rhombohedral ordered ZnSe0.5Te0.5 (#160) by DFT-HSE06 => calculated Eg (direct) 1.581 eV [lab value: ZnSe0.5Te0.5 (alloy, F-43m): band gap 2.12 eV]
wurtzite CdSe (P63mc), +3% uniaxial strain along [0001], other dimensions held by DFT-PBEsol => strain energy per atom 5.706 meV per atom, axial stress under uniaxial loading (tensile positive) 2.392 GPa
KLaFeTaO6 (P4mm) by DFT-PBEsol (remark: not the ground state) => density 6.929 g cm⁻³, nearest-neighbor distance averaged over all atoms 2.086 Å, lattice constant a 3.916 Å, c 7.984 Å, average Fe-site bond length (6 nearest neighbors) 1.985 Å
cubic Mo6PbSn (#200) by PET-OMAD-S (machine-learned potential) => cell volume per atom 16.5 Å^3/atom
WVO4 (P21/c), +1.6% biaxial strain in the (010) plane by DFT-PBE => cell volume per atom 11.2 Å^3/atom
monoclinic ordered GeS0.5Te0.5 (#8), +2% biaxial strain in the (001) plane, other dimensions held by DFT-PBEsol => strain energy per atom 5.067 meV per atom, average in-plane stress (tensile positive) 1.897 GPa
rhombohedral Cs2TeCl3Br3 (#160) by r2SCAN+rVV10 => calculated electronic band gap 2.46 eV
orthorhombic HfGeO4 (#65) by DFT-PBEsol => hole eff. mass (directional harmonic avg.) 1.649 m_0, isotropic shear modulus μ (Hill approximation) 115.8 GPa, VRH Young's modulus 297.1 GPa, Poisson's ratio νH in the Hill approximation 0.283, longitudinal acoustic velocity (polycrystalline average) 6.921 km s⁻¹
In3GaN3Sb (Pmm2) by MACE-MPA-0 (machine-learned potential) => lowest ω_opt(Γ) (< 0 if imaginary) 53.22 1/cm
orthorhombic Y3In5N8 (#35), +2.4% biaxial strain in the (001) plane, other dimensions held by PET-OMAD-S (machine-learned potential) => strain energy per atom 18.07 meV per atom, average in-plane stress (tensile positive) 8.573 GPa
orthorhombic MgCd2SnO4 (#38), +1% uniaxial strain along [010] by LAK => hole eff. mass (directional harmonic avg.) 0.699 m_0
HfMo5CN5 (P3m1) by r2SCAN+rVV10 => N(E) within ~0.4 eV of EF 0.393 states/eV per atom
monoclinic W2MoGeSi5 (#8), +1.5% biaxial strain in the (001) plane, other dimensions held by DFT-PBE => strain energy per atom 9.660 meV per atom, average in-plane stress (tensile positive) 7.269 GPa
Al4HfZrC5 (R3m), -1.5% biaxial strain in the (0001) plane by PET-OMat-S (machine-learned potential) => strain energy per atom 7.876 meV per atom, average in-plane stress (tensile positive) -7.198 GPa
tetragonal Zn4SnSeTe4 (#99) by DFT-PBE => N(E) within ~0.2 eV of EF 0.333 states/eV per atom
tetragonal NaAlSi (#129), -0.75% uniaxial strain along [001] by DFT (LDA) => N(E) within ~0.2 eV of EF 0.141 states/eV per atom, strain energy per atom 0.190 meV per atom, axial stress under uniaxial loading (tensile positive) -0.497 GPa
rock-salt TiC (Fm-3m), +2% biaxial strain in the (111) plane by DFT-PBEsol (remark: doubtful) => mean Fermi velocity ⟨vF⟩ 5.186 10⁵ m/s
CaH4ZnO4, two-dimensional structure, -1% biaxial strain in its plane by rev-vdW-DF2 => electron affinity 0.96 eV
trigonal Ir2AgCuAl12 (#156), at 10 GPa by DFT-PBEsol => cell volume per atom 14.6 Å^3/atom
In2GaAlSb4 (Pmm2) by DFT-PBEsol (remark: without LO-TO splitting) => top zone-centre optical mode 298 1/cm
Zr2Co2In (P4/mbm), -1.5% uniaxial strain along [100] by DFT-PBEsol => cell volume per atom 16.3 Å^3/atom
monoclinic ScTaO4 (#4) by DFT (LDA) => calculated Eg (direct) 3.109 eV
trigonal GeSi3C3Sn (#156), at 12 GPa by DFT-r2SCAN => volumetric strain -7.285 %
rhombohedral ordered CoGe0.625Si0.375 (#146), at 3 GPa by PET-MAD-S 1.6 (machine-learned potential) => cell volume per atom 11.2 Å^3/atom
Sb (I41/amd) by DFT-PBEsol (remark: without LO-TO splitting) => top zone-centre optical mode 109 1/cm [lab value: Sb (R-3m): highest zone-centre phonon 150 cm⁻¹ (at room temperature, by Raman spectroscopy, on crystalline antimony of 99.999% purity)]
trigonal Ba3P6N8O6 (#147), +3% shear strain between [1-100] and [11-20] by HSE06@PBE => calculated electronic band gap 6.00 eV
hexagonal RbC8 (#191), -1% biaxial strain in the (0001) plane by DFT-PBE => cell volume per atom 13.8 Å^3/atom
trigonal ordered Ge0.25Si0.75 (#156), +2.4% biaxial strain in the (0001) plane, other dimensions held by PBE0@PBE => calculated electronic band gap 1.41 eV
monoclinic ordered In0.75Al0.25P (#8) by WC => calculated electronic band gap 0.97 eV [lab value: In0.75Al0.25P (alloy, P63mc): band gap 2.05 eV (nanostructure, 300 K, cathodoluminescence)]
MgZn2O3 (P63mc) by MACE-MPA-0+D3(BJ) (machine-learned potential) => energy relative to the P3m1 ordering with 33% unlike pairs 1.228 meV per atom
wurtzite InN (P63mc), +1.5% biaxial strain in the (0001) plane, other dimensions held by DFT-PBEsol => lowest ω_opt(Γ) (< 0 if imaginary) 86.34 1/cm
β-Cr2N (#162), -0.75% biaxial strain in the (0001) plane by PET-OMAD-S (machine-learned potential) => cell volume per atom 9.2 Å^3/atom [lab value: unstrained Cr2N (P-31m): volume 9.97 Å³/atom (diffraction)]